Computed values

[PBEsol] Ta5V [Cmmm]: elastic Debye temperature = 260.1 K
[r2SCAN+rVV10+SOC] Hf2TiTe6 [P-3m1]: formation energy = -0.9 eV per atom
[PBEsol] TiPd7 [Fm-3m], under biaxial strain of +3% in the (001) plane, other dimensions fixed: density of states within about 0.2 eV of the Fermi level = 1.155 states/eV per atom, energy relative to the unstrained cell = 32.11 meV/atom, mean in-plane stress, positive in tension = 10.90 GPa
[GW (G0W0 from HSE06)] ordered InP0.2As0.8 [I-4]: theoretical smallest direct gap = 0.587 eV
[r2SCAN] NaLi2KI4 [I-42m]: static dielectric constant = 5
[r2SCAN] Ti3ZnGa3Ge2 [P-62m]: resistivity from phonons at 300 K (in the basal plane) = 69.86 μΩ cm, resistivity from phonons at 300 K (along c) = 108.2 μΩ cm, electron-phonon coupling constant λ = 0.376, electrons' mean free path at 300 K = 3.624 nm
[r2SCAN+SOC] La4Zn3Ga [R-3m]: theoretical band gap = 0.0 eV
[r2SCAN] Mg2GeZnO4 [Pmm2]: volume = 11 Å³ per atom
[mBEEF] AuAg [P-6m2]: density of states within about 0.2 eV of the Fermi level = 0.227 states/eV per atom, mean Fermi velocity = 12.44 10⁵ m/s
[B1WC] Na2MgZnSbAs [Pmm2] (remark: doubtful: it includes the strain energy of another functional's geometry): energy of mixing from Na2MgZnAs2 and Na2MgZnSb2 in the P-4m2 structure = 13.67 meV/atom
[PBEsol] PbGe4S2Se3 [R3m]: formation energy = -0.3 eV per atom
[PBEsol] RhGe2 [Pnnm]: theoretical band gap = 0.0 eV
[HSE06] scheelite-type strontium molybdate, +4.5% isotropic strain within the (100) plane: theoretical band gap = 5.2 eV
[TM] magnesium metavanadate (MgV2O6) [C2/m] (remark: doubtful: the cells may differ in a second way, such as a distortion that only some of them made, so their differences needn't come from the stated change): volume = 13 Å³ per atom [lab value: volume 11.28 Å³/atom (diffraction)]
[r2SCAN] Rb2MgGeTe4 [I-42m], -0.8% isotropic strain within the (100) plane (remark: without LO-TO splitting): highest zone-center phonon frequency = 269 cm⁻¹
[r2SCAN] Cs4AuBr3 [Cmmm]: volume = 49 Å³ per atom